Simulation summary

r2SCAN predicts that TiTaC2 (space group Pmmn) (+2.4% uniaxial strain along [100], other dimensions held) has a frequency of the lowest Γ-point optical mode (negative values denote imaginary frequencies) of 110.8 1/cm.
PW91 gives AlVC$_{2}$ (space group R3m) (remark: doubtful: it includes the strain energy of another functional's geometry) a heat of formation of 0.07 eV/atom.
In experiments on Ba0.5Sr0.5TiO3 (alloy, Pm-3m), the optical gap is 3.05 eV (film, spin-coated at 5500 rpm on Si(100), annealed 850 C, reflectance Tauc plot). LAK predicts that BST50 (BaSrTi$_{2}$O$_{6}$) (space group P4/mmm) has a calculated band gap E$_{g}$ of 2.32 eV.
PET-OMAD-S (machine-learned potential) predicts that LiSbTe$_{2}$ (space group R$\bar{3}$m) has a stiffness matrix element C44 of 26.15 GPa.
r2SCAN predicts that Sr$_{2}$HfO$_{4}$ (space group I4/mmm) (on the lattice of Sr2TiO4) (remark: without LO-TO splitting) has a highest Γ-point phonon frequency of 814 1/cm.
PBEsol gives Sr$_{2}$ZrRuO$_{6}$ (space group I4/m) a net magnetic moment μ of 0.20 μB/atom.
r2SCAN predicts that CuSnO2 (space group P4mm) has a mean density of states in a window of roughly ±0.2 eV centred on E$_{F}$ of 0.341 states/eV per atom and an average electron speed at the Fermi level of 3.953 10⁵ m/s.
SevenNet-l3i5 (machine-learned potential) predicts that PbCaFe$_{2}$O$_{6}$ (space group P4/mmm) has a stiffness matrix element C44 of 58.59 GPa.
PBE0@PBE predicts that NaLiSe (space group F$\bar{4}$3m) (-1.5% biaxial strain in the (001) plane) has a calculated min. direct gap of 4.098 eV.
PBEsol predicts that CoNiAu$_{2}$Sn$_{4}$ (space group P2/m) (+3% biaxial strain in the (100) plane) has a calculated band gap E$_{g}$ of 0.00 eV.
PBEsol gives KNaAl$_{2}$Te$_{4}$ (space group I422) a calculated band gap E$_{g}$ of 1.44 eV.
PW91 predicts that Sc$_{5}$In$_{3}$N$_{8}$ (space group Pmm2) (+2.4% uniaxial strain along [010], other dimensions held) (remark: doubtful) has an orientationally averaged effective hole mass (harmonic average) of 0.628 m_0.
In the lab, MgO (Fm-3m) shows a bulk modulus of 160.3 GPa (periclase). PBEsol gives magnesium oxide (MgO) (remark: doubtful) a bulk modulus B$_{0}$ of 158 GPa.
PBE+U gives iron orthotitanate (Fe$_{2}$TiO$_{4}$) (space group I4$_{1}$/amd) a lattice constant a of 6.153 Å and a c of 8.500 Å.
PET-OMat-S (machine-learned potential) gives TiV$_{3}$Co$_{4}$Si$_{4}$ (space group Pm) (+1.6% uniaxial strain along [100], other dimensions held) an elastic strain energy of 2.960 meV atom⁻¹ and a uniaxial stress σ (positive in tension) of 4.758 GPa.
AM05 predicts that HfMoN$_{2}$ (space group P3m1) has a cell volume per atom of 10.7 Å^3/atom.
optB88-vdW gives Sr2TiRuO6 (space group P4/mmm) (+1.5% biaxial strain in the (001) plane) a mean density of states in a window of roughly ±0.2 eV centred on E$_{F}$ of 0.366 states/eV per atom, an elastic strain energy of 5.163 meV atom⁻¹ and an average of the two in-plane principal stresses (tension taken as positive) of 4.832 GPa.
PBE predicts that CdV$_{2}$GeO$_{6}$ (space group R3) has a mean density of states in a window of roughly ±0.2 eV centred on E$_{F}$ of 0.602 states/eV per atom, a spin polarization around the Fermi energy of 99.89 % and a maximum spin magnetic moment on a single atom of 1.389 Bohr magnetons.
PBE gives In2O (space group Pn-3m) (remark: without LO-TO splitting) a highest Γ-point phonon frequency of 262 1/cm.
Measurements on TiAl (γ, P4/mmm) find a shear modulus of 70.1 GPa, a Young's modulus of 170 GPa (approximate value) and a Poisson's ratio of 0.238. PBE predicts that gamma titanium aluminide has a mean density of states in a window of roughly ±0.2 eV centred on E$_{F}$ of 0.916 states/eV per atom, an average electron speed at the Fermi level of 3.642 10⁵ m/s, a polycrystalline shear modulus in the Voigt-Reuss-Hill approximation of 70.49 GPa, an E$_{VRH}$ of 175.6 GPa, a Hill-averaged Poisson ratio of 0.245 and a longitudinal acoustic velocity (polycrystalline average) of 7.386 km s⁻¹.
PBEsol predicts that Ca$_{2}$TiSnO$_{6}$ (space group Fm$\bar{3}$m) (on the lattice of Sr2TiSnO6) (remark: doubtful) has an orientationally averaged effective hole mass (harmonic average) of 1.127 m_0.
PBE gives PbCaRuO$_{4}$ (space group I4mm) (remark: doubtful: it includes the strain energy of another functional's geometry) a heat of formation of -1.48 eV/atom.
GFN1-xTB (tight binding) predicts that GaAlP2 (space group R3m) has a stiffness matrix element C44 of 33.82 GPa, a Hill-averaged Poisson ratio of 0.266, an empirical-model Hv of 5.763 GPa, a longitudinal acoustic velocity (polycrystalline average) of 6.312 km s⁻¹, a v$_{t}$ (polycrystal) of 3.563 km s⁻¹ and a θ$_{D}$ from elastic constants of 421.7 K.
PBEsol gives CaZn3O4 (space group Cm) a mean Ca-site bond distance (CN = 4) of 2.167 Å.
PBEsol gives PtNi$_{3}$GeSi$_{3}$ (space group Pm) a lattice constant a of 5.245 Å, a b of 3.446 Å, a c of 5.737 Å, a D$_{calc}$ of 8.458 g/cm³, an average nearest-neighbor distance ⟨d$_{NN}$⟩ of 2.317 Å and a cell angle beta (conventional cell) of 90.37 deg.
Measurements on AlP (zincblende, F-43m) find a formation enthalpy of -164.4 kJ/mol (298.15 K). LAK gives rocksalt aluminum phosphide (space group Fm$\bar{3}$m) a heat of formation of -0.26 eV/atom.
PBEsol gives Mn$_{3}$Fe$_{5}$ (space group Cmm2) a distance from manganese to the furthest atom in its first coordination sphere of 2.433 Å.
PBE gives MnAu (space group C2/m) (-1% biaxial strain in the (100) plane) a net magnetic moment μ of 0.00 μB/atom.
PBE+D3(BJ) predicts that Nb$_{2}$S$_{3}$Se (space group P3m1) has a stiffness matrix element C33 of 61.23 GPa, a stiffness matrix element C44 of 1.79 GPa and a Hill-averaged Poisson ratio of 0.349.
PBEsol gives MnP-type NiSi (space group Pnma) (+0.8% biaxial strain in the (001) plane) (remark: doubtful: the k-mesh, or the interpolation on it, may be too coarse) a mean density of states in a window of roughly ±0.2 eV centred on E$_{F}$ of 0.260 states/eV per atom.
GW (G0W0@LDA) predicts that Pb2TeS (space group R-3m) has a calculated band gap E$_{g}$ of 0.71 eV.
When unstrained SiC (R3m) is measured, the volume is 10.33 Å³/atom (diffraction). GFN1-xTB (tight binding) predicts that SiC (space group P3m1) (-1.5% biaxial strain in the (10-10) plane) has a cell volume per atom of 11.0 Å^3/atom.